DFT results

Within PBEsol, trigonal CdSSeZn in P3m1, no. 156 is found to have a CBM effective mass of 0.10 m0.
When ThZn2 (P6/mmm) is measured, the volume is 21.71 Å³/atom (diffraction). ThZn2 in P6/mmm was studied in r²SCAN, where its average volume per atom equals 21 A^3/atom.
tetragonal AsIn<sub>2</sub>Li<sub>4</sub>Sb in P4/mmm, no. 123 (1:1 superlattice) was studied in PBEsol (remark: doubtful), where its near-Fermi-level density of states (DOS, window half-width ≈ 0.4 eV) equals 0.281 states/eV per atom.
Mg3Sb2As2P2 in P-42m (2 + 2 superlattice) was studied in r²SCAN, where its average volume per atom equals 27 A^3/atom.
trigonal CNbTa in P3m1, no. 156 was studied in SevenNet-0 (machine-learned potential), where its incompressibility equals 232 GPa.
monoclinic AsGa<sub>4</sub>P<sub>2</sub>Sb in Cm, no. 8 (1:1 superlattice) was studied in GW (G₀W₀@PBE), where its calculated energy band gap equals 0.8 eV.
monoclinic Co<sub>2</sub>IrPtSi<sub>4</sub> in Pm, no. 6 (2:2 superlattice) was studied in PBE, where its near-Fermi-level density of states (DOS, window half-width ≈ 0.4 eV) equals 0.351 states/eV per atom.
Within LDA, monoclinic Ge<sub>2</sub>PbPd<sub>4</sub>Sn in Pm, no. 6 (1:1 superlattice) is found to have a near-Fermi-level density of states (DOS, window half-width ≈ 0.4 eV) of 0.280 states/eV per atom.
tetragonal CdO<sub>2</sub>Zn in P-4m2, no. 115 was studied in MACE-MPA-0 (machine-learned potential), where its ΔE<sub>f</sub> equals -1.3 eV atom⁻¹.
A sheet of B2CTe (two layers, parallel, B over B) was studied in LDA (remark: doubtful), where its work function φ equals 3.3 eV.
Within PBE+D3(BJ), an isolated sheet of tungsten disulfide is found to have an EA of 3.7 eV.
An isolated sheet of GeS<sub>4</sub>Sb<sub>2</sub> (2L, θ = 180°, S atop Sb) was studied in rev-vdW-DF2, where its near-Fermi-level density of states (DOS, window half-width ≈ 0.2 eV) equals 0.125 states/eV per atom and its interlayer binding energy of the bilayer equals 0.326 J/m2.